Computed values

Calculations on an Os substitutional on Si (Os<sub>Si</sub>) in a-SiN<sub>1.333</sub> (arithmetic mean over sites) with HSE06 hybrid DFT (remark: this method failed its lab check in oxides; a learned potential made the glass) yield an effective correlation energy U (charge +1) of 1.17 eV, an effective correlation energy U (charge 0) of 1.22 eV and an effective correlation energy U (charge -1) of 0.67 eV. Calculations on Ho on La's site in SrLaInO4 [Pca21] (in the growth that favours it most) with r2SCAN with HSE06 band edges yield a formation energy with Fermi level in mid gap of 0.46 eV. Calculations on n-type carriers in orthorhombic lanthanum dititanate [Cmc2<sub>1</sub>, #36] with HSE06 + spin-orbit coupling yield a Seebeck coefficient at 300 K (doping 1e+19 per cm³) of -376 μV/K. Calculations on Br<sub>6</sub>CaOs [C2/m, #12] with r2SCAN+rVV10 yield a quadrupole coupling size (Os) of 758 MHz and a highest NQR line (Os) of 379 MHz. Calculations on the 193Ir Mössbauer spectrum of FeRh6Ir [P4/mmm] with r2SCAN meta-GGA yield a quadrupole splitting (Ir) of 0.89 mm/s, a field gradient Vzz (Ir) of 5.74 ×10²¹ V/m² and a field gradient's asymmetry (Ir) of 0.00. With r2SCAN meta-GGA, we obtain for CoIr [Pnma, #62] a quadrupole coupling size (Ir) of 56.8 MHz and a highest NQR line (Ir) of 28.5 MHz. Calculations on CaLaMg [P4/nmm, #129] with r2SCAN meta-GGA yield a field gradient Vzz (Ca) of -0.17 ×10²¹ V/m², a quadrupole coupling size (Ca) of 0.172 MHz and a highest NQR line (Ca) of 0.037 MHz. Calculations on As<sub>2</sub>BaCu<sub>2</sub>MnO<sub>2</sub>Sr [I4mm, #107] with r2SCAN + spin-orbit coupling yield an orbital moments (spins along c, Mn) of -0.009 μB and an orbital moments (spins along a, Mn) of 0.003 μB. Calculations on orthorhombic antimony selenide [Pnma, #62] with revTPSS yield an energy of formation of -0.29 eV per atom. In experiments on it, the formation enthalpy is -128 kJ/mol (at 298.15 K, by direct synthesis calorimetry). With r2SCAN+rVV10, we obtain for the 2D heterostructure BiI<sub>3</sub>/InSe an interface dipole of -0.047 eV. With r2SCAN+rVV10, we obtain for palladium sulfite [P2<sub>1</sub>/m, #11] (T/K = 600) a four phonon percent of heat carrying phonons scattering of 29 and a tunnelling percent of conductivity of 8. With HSE06 + spin-orbit coupling, we obtain for cesium lead bromide [P4/mbm, #127] a undoped Seebeck coefficient with scattering by density of states (600 K) of 36 μV/K. Calculations on Au<sub>2</sub>PSr [I-4m2, #119] with r2SCAN meta-GGA yield a quadrupole coupling size (Au) of 608 MHz and a highest NQR line (Au) of 319 MHz. Calculations on the 197Au Mössbauer effect in AuRh<sub>6</sub>Sc<sub>5</sub> [Immm, #71] with r2SCAN meta-GGA yield a quadrupole splitting (Au) of 0.41 mm/s, a field gradient Vzz (Au) of 3.70 ×10²¹ V/m² and a field gradient's asymmetry (Au) of 0.51. Calculations on mobile holes (h⁺) in monoclinic yttrium oxytungstate with r2SCAN + spin-orbit coupling (remark: The holes are so heavy that they may hop rather than move in bands, which the calculation assumes) yield a highest power factor over relaxation time (300 K) of 9.8 ×10¹⁰ W/(m K² s), a highest power factor over relaxation time (600 K) of 13 ×10¹⁰ W/(m K² s) and a highest power factor over relaxation time (900 K) of 13 ×10¹⁰ W/(m K² s). With r2SCAN meta-GGA, we obtain for Au<sub>2</sub>GaSc [P6<sub>3</sub>/mmc, #194] a quadrupole coupling size (Au) of 72.6 MHz and a highest NQR line (Au) of 36.3 MHz.